Simulation summary

## RuAgF6 (P-31c)
HSE06 results
volume per atom: 18 Å3/atom

## Y4SeTe2 (R-3m, rhombohedral)
r2SCAN+D3(BJ)-ATM results
volume per atom: 29 Å3/atom

## ordered Ga0.5Al0.5Bi (Pmm2, orthorhombic)
PBEsol results
volume per atom: 32 Å3/atom

## AgGaSe2 (P-4m2, tetragonal)
PBEsol results
volume per atom: 24 Å3/atom
experiment: AgGaSe2 (I-42d): volume = 24.42 Å³/atom (diffraction)

## BeCu2PbSe4 (I-42m, tetragonal)
r2SCAN results
volume per atom: 22 Å3/atom

## Cs2LiRhF6 (Fm-3m)
HSE06 results
volume per atom: 16 Å3/atom

## Pb8S5SeTe2 (P2/m, monoclinic)
PBEsol results
volume per atom: 28 Å3/atom

## PdIn2SnO6 (R3, rhombohedral)
HSE06 results
volume per atom: 13 Å3/atom